[hybrid DFT (HSE06)] TaSiGe in P3_212: ΔE_f = -0.39 eV atom⁻¹
[hybrid DFT (HSE06)] ordered Mg0.2Cd0.8S0.6Te0.4 in R3m: theoretical smallest valence-to-conduction band gap at the same k-point = 0.989 eV, harmonic mean of the directional hole effective masses = 0.360 m_0
[hybrid DFT (HSE06)] MgScNi in I4mm: density of electronic states g(E) within roughly 0.2 eV on either side of the Fermi level = 0.365 states/eV per atom, Fermi-surface average of v_F = 6.713 10⁵ m/s
[DFT-PBEsol] ordered Mo2Si0.25Ge0.75 in P422: lowest zone-centre optic mode frequency (negative when imaginary) = 103.3 1/cm
[SCAN] Mg2RuZn in Imm2 (remark: doubtful: it includes the strain energy of another functional's geometry): ΔE_f = -0.13 eV atom⁻¹
[rev-vdW-DF2] CoNiGa2 in P4/mmm: density of electronic states g(E) within roughly 0.4 eV on either side of the Fermi level = 0.573 states/eV per atom, spin polarisation in the vicinity of the Fermi level = -9.02 %, maximum local spin moment = 0.598 Bohr magnetons
[DFT (r2SCAN)] CaZn2SnSi in I-4m2: theoretical energy band gap = 0.00 eV
[HSEsol+SOC] RuAl in P4mm, at the lattice parameters of AgAl: theoretical energy band gap = 0.00 eV; vs experiment: unstrained RuAl (Pm-3m): band gap 0 eV (metallic, no gap)
[DFT (r2SCAN)] Mg3ZrSc2Pd6 in Immm: lowest zone-centre optic mode frequency (negative when imaginary) = 61.03 1/cm
[DFT (r2SCAN)] Au3NbSe3Te in R3m: electron band mass = 0.26 m_0
[r²SCAN0] C2INO in P-1, at 8 GPa: theoretical smallest valence-to-conduction band gap at the same k-point = 2.566 eV
[PBEsol+DMFT] ordered Hf1.5Zr0.5Rh in P4/mmm: largest long-lived d-shell local moment in the paramagnetic state = 0.048 Bohr magnetons, largest instantaneous d-shell magnetic moment = 1.227 Bohr magnetons, m*/m_band = 1.027
[DFT (LDA)] K2TlTaSe4 in I-42m: theoretical smallest valence-to-conduction band gap at the same k-point = 1.932 eV
[PET-OMat-S (machine-learned potential)] TaPd6Al in P4/mmm: Voigt–Reuss–Hill shear modulus = 80.77 GPa, E_Hill = 209.2 GPa, elastic tensor component C11 = 260.0 GPa, elastic tensor component C12 = 125.1 GPa, elastic tensor component C13 = 131.1 GPa, elastic tensor component C33 = 239.1 GPa
[DFT-PBEsol] Ti2RuNiAl2 in P-6m2: bulk modulus B = 161 GPa
[hybrid DFT (HSE06)] MgMnSe2 in Cm (remark: not the ground state): total magnetic moment per atom = 1.25 μ_B/atom
[HISS] BaAg3Ge in I4mm: density of electronic states g(E) within roughly 0.2 eV on either side of the Fermi level = 0.312 states/eV per atom, Voigt–Reuss–Hill shear modulus = 20.32 GPa, E_Hill = 54.10 GPa, elastic tensor component C11 = 113.0 GPa, elastic tensor component C12 = 11.69 GPa, elastic tensor component C13 = 37.36 GPa
[r²SCAN+SOC] YRh4CuGa2 in P4/mmm: ΔE_f = -0.63 eV atom⁻¹
[SCAN] SrHgSi in P63/mmc: ΔE_f = -0.54 eV atom⁻¹
[hybrid DFT (HSE06)] Pd2Pt3Ag4 in Fmm2: density of electronic states g(E) within roughly 0.4 eV on either side of the Fermi level = 0.411 states/eV per atom, energy of mixing ΔE_mix (reference states: Pd5Ag4 and Pt5Ag4, both in space group I4/mmm) = 11.90 meV atom⁻¹
[hybrid DFT (HSE06)] Al8NP7 in P-4m2: theoretical energy band gap = 1.63 eV
[PET-OMat-S (machine-learned potential)] Au2SnIn in Fm-3m: lowest zone-centre optic mode frequency (negative when imaginary) = 48.78 1/cm
[MACE-MPA-0 (machine-learned potential)] half-Heusler NbIrGe in F-43m: Voigt–Reuss–Hill shear modulus = 57.45 GPa, E_Hill = 156.0 GPa, elastic tensor component C11 = 244.5 GPa, elastic tensor component C12 = 151.3 GPa, elastic tensor component C44 = 66.07 GPa, Poisson's ratio ν_H in the Hill approximation = 0.357
[PET-OMAD-S (machine-learned potential)] MgCd2S2Te in P3m1, at 6 GPa (remark: without LO-TO splitting): highest optical phonon frequency at Γ = 354 1/cm